DFT results

## ordered Sn0.125Ge0.125Si0.75 (No. 111), +1.2% biaxial strain in the (001) plane
GGA-PBEsol results
mean atomic volume: 22.2 Å3/atom

## Ba2 H2 S1 (No. 164), at 6 GPa
LDA results
mean atomic volume: 21.5 Å3/atom

## Ag1 Ge2 Ta1 (No. 129)
r²SCAN results
mean atomic volume: 16.7 Å3/atom

## Ca2 Hf1 Sb4 Zr1 (No. 10)
MACE-MPA-0 (machine-learned potential) results
mean atomic volume: 28.1 Å3/atom

## Au1 Cl2 Cs4 H1 (No. 10)
PBEsol+D3 results
mean atomic volume: 39.7 Å3/atom

## Pd1 Pt1 Rh1 Y1 (No. 47)
GGA-PBEsol results
mean atomic volume: 16.4 Å3/atom

## orthorhombic tridymite (silica) (No. 20)
GGA-PBEsol results
mean atomic volume: 15.3 Å3/atom
experiment: volume 15.08 Å³/atom (diffraction)

## Cu3 Pb1 Sn2 (No. 155)
r2SCAN+rVV10 results
mean atomic volume: 19.0 Å3/atom

## Nb2 Ru1 (No. 139)
GGA-PBEsol results
mean atomic volume: 16.2 Å3/atom

## Al1 C2 Hf1 (No. 123)
PET-MAD-S 1.6 (machine-learned potential) results
mean atomic volume: 11.2 Å3/atom

## Al1 Cu1 Mg1 (No. 74), at 5 GPa
r²SCAN results
mean atomic volume: 14.8 Å3/atom

## Ge3C (C2/m)
GGA-PBEsol results
mean atomic volume: 16.8 Å3/atom

## As1 Ca2 Cu2 Sb1 (No. 187), -1.2% biaxial strain in the (10-10) plane
MS-PBEl results
mean atomic volume: 21.7 Å3/atom

## Cd1 Pt3 (No. 65)
HSEsol+SOC results
mean atomic volume: 15.5 Å3/atom

## ScBiS2 (P1)
GGA-PBEsol results
mean atomic volume: 24.4 Å3/atom

## Mg2 O7 Ta2 (No. 12)
HSE results
mean atomic volume: 13.6 Å3/atom